Nb$_{2}$AlC MAX phase; SCAN; mean density of states in a window of roughly ±0.4 eV centred on E$_{F}$: 0.359 states/eV per atom
MnP-type PdGe; revPBE; mean density of states in a window of roughly ±0.4 eV centred on E$_{F}$: 0.299 states/eV per atom
Co4AgAuZn2 in P21/m, 2 + 2 superlattice; LDA; mean density of states in a window of roughly ±0.4 eV centred on E$_{F}$: 1.123 states/eV per atom; electron spin polarization in an energy window around E$_{F}$: -56.96 %; maximum local spin moment: 1.364 μ_B
Mn$_{2}$CuCoSnGe in P3m1, SL with (m, n) = (2, 2); GGA-PBE; mean density of states in a window of roughly ±0.4 eV centred on E$_{F}$: 0.674 states/eV per atom; electron spin polarization in an energy window around E$_{F}$: -24.78 %; maximum local spin moment: 3.336 μ_B
WVSeSTe$_{2}$ in P3m1, SL with (m, n) = (2, 2); LDA; mean density of states in a window of roughly ±0.4 eV centred on E$_{F}$: 0.424 states/eV per atom; electron spin polarization in an energy window around E$_{F}$: -16.05 %; maximum local spin moment: 0.596 μ_B
CoNiAl$_{2}$ in P4/mmm; GGA-PBEsol; mean density of states in a window of roughly ±0.4 eV centred on E$_{F}$: 0.553 states/eV per atom; electron spin polarization in an energy window around E$_{F}$: 0.51 %; maximum local spin moment: 0.412 μ_B
V$_{3}$Mn$_{3}$SnPb in P-6m2, SL with (m, n) = (1, 1); r²SCAN (remark: doubtful); mean density of states in a window of roughly ±0.4 eV centred on E$_{F}$: 0.843 states/eV per atom; electron spin polarization in an energy window around E$_{F}$: 7.37 %; maximum local spin moment: 2.026 μ_B
AgIn in C2/m; GGA-PBE; mean density of states in a window of roughly ±0.4 eV centred on E$_{F}$: 0.319 states/eV per atom
IrPt in P-6m2, SL with (m, n) = (3, 3); GGA-PBEsol; mean density of states in a window of roughly ±0.4 eV centred on E$_{F}$: 1.390 states/eV per atom
LiSc in P4/mmm, SL with (m, n) = (3, 3); r²SCAN; mean density of states in a window of roughly ±0.4 eV centred on E$_{F}$: 1.126 states/eV per atom
NbW in Pm-3m, 1 + 1 superlattice; GGA-PBE; mean density of states in a window of roughly ±0.4 eV centred on E$_{F}$: 0.671 states/eV per atom
Hf$_{2}$PtAl in Pmmm; r²SCAN; mean density of states in a window of roughly ±0.4 eV centred on E$_{F}$: 0.750 states/eV per atom
ordered Zr$_{0.5}$Ti$_{0.5}$Si in Pmn2$_{1}$; GGA-PBEsol; mean density of states in a window of roughly ±0.4 eV centred on E$_{F}$: 0.367 states/eV per atom
ZrHf$_{2}$PdSi$_{4}$ in Pm; LDA; mean density of states in a window of roughly ±0.4 eV centred on E$_{F}$: 0.496 states/eV per atom
CoPtNi in P3m1; GGA-PBEsol; mean density of states in a window of roughly ±0.4 eV centred on E$_{F}$: 1.175 states/eV per atom; electron spin polarization in an energy window around E$_{F}$: -63.68 %; maximum local spin moment: 1.859 μ_B
RhNiCu in P3m1; LDA; mean density of states in a window of roughly ±0.4 eV centred on E$_{F}$: 1.274 states/eV per atom; electron spin polarization in an energy window around E$_{F}$: -20.92 %; maximum local spin moment: 0.533 μ_B
ordered Ti$_{3}$Al$_{0.5}$In$_{0.5}$C in P4/mmm, SL with (m, n) = (1, 1); LDA; mean density of states in a window of roughly ±0.4 eV centred on E$_{F}$: 0.696 states/eV per atom
PtAg$_{2}$Au$_{2}$ in P2/c, SL with (m, n) = (2, 2); GGA-PBE; mean density of states in a window of roughly ±0.4 eV centred on E$_{F}$: 0.377 states/eV per atom
NbCr2RuN2 in P4mm; GGA-PBE; mean density of states in a window of roughly ±0.4 eV centred on E$_{F}$: 0.729 states/eV per atom; electron spin polarization in an energy window around E$_{F}$: -4.43 %; maximum local spin moment: 0.400 μ_B
Ti2Zr2SiGe in Amm2, 1 + 1 superlattice; GGA-PBEsol; mean density of states in a window of roughly ±0.4 eV centred on E$_{F}$: 1.117 states/eV per atom
FeCoB$_{2}$ in Pmma, SL with (m, n) = (1, 1); GGA-PBE; mean density of states in a window of roughly ±0.4 eV centred on E$_{F}$: 0.659 states/eV per atom; electron spin polarization in an energy window around E$_{F}$: -24.45 %; maximum local spin moment: 0.927 μ_B
Fe$_{2}$Co$_{3}$Ni$_{3}$ in P-4m2; GGA-PBEsol; mean density of states in a window of roughly ±0.4 eV centred on E$_{F}$: 0.870 states/eV per atom; electron spin polarization in an energy window around E$_{F}$: -56.96 %; maximum local spin moment: 2.773 μ_B
ZrTaN$_{2}$ in C2/m; AM05; mean density of states in a window of roughly ±0.4 eV centred on E$_{F}$: 0.325 states/eV per atom
TiAu in P-6m2, SL with (m, n) = (1, 1); GGA-PBE; mean density of states in a window of roughly ±0.4 eV centred on E$_{F}$: 1.126 states/eV per atom; electron spin polarization in an energy window around E$_{F}$: 1.40 %; maximum local spin moment: 0.567 μ_B [expt.: TiAu (Pmma): ordered moment = 0.15 μB (for Ti, at 2 K, by neutron diffraction, on a polycrystal)]
CoPt$_{2}$Ni in Pmmm; LDA; mean density of states in a window of roughly ±0.4 eV centred on E$_{F}$: 1.372 states/eV per atom; electron spin polarization in an energy window around E$_{F}$: -31.41 %; maximum local spin moment: 1.788 μ_B
PdNiSiGe in Pm, SL with (m, n) = (1, 1); LDA; mean density of states in a window of roughly ±0.4 eV centred on E$_{F}$: 0.311 states/eV per atom
NiCu in P-3m1; GGA-PBE; mean density of states in a window of roughly ±0.4 eV centred on E$_{F}$: 1.015 states/eV per atom; electron spin polarization in an energy window around E$_{F}$: -48.08 %; maximum local spin moment: 0.468 μ_B
FePdNi$_{2}$ in Pmm2; AM05; mean density of states in a window of roughly ±0.4 eV centred on E$_{F}$: 0.921 states/eV per atom; electron spin polarization in an energy window around E$_{F}$: -60.49 %; maximum local spin moment: 3.003 μ_B
Hf2CN in P-6m2; GGA-PBEsol; mean density of states in a window of roughly ±0.4 eV centred on E$_{F}$: 0.239 states/eV per atom
CrNi3 in Pmmn; GGA-PBE (remark: not the ground state); mean density of states in a window of roughly ±0.4 eV centred on E$_{F}$: 1.331 states/eV per atom; electron spin polarization in an energy window around E$_{F}$: 25.63 %; maximum local spin moment: 0.893 μ_B
Ta$_{2}$CN in P-62m, SL with (m, n) = (2, 2); r²SCAN; mean density of states in a window of roughly ±0.4 eV centred on E$_{F}$: 0.276 states/eV per atom
CuNiMnIn in P4/nmm, SL with (m, n) = (1, 1); PW91; mean density of states in a window of roughly ±0.4 eV centred on E$_{F}$: 0.561 states/eV per atom; electron spin polarization in an energy window around E$_{F}$: -28.99 %; maximum local spin moment: 3.469 μ_B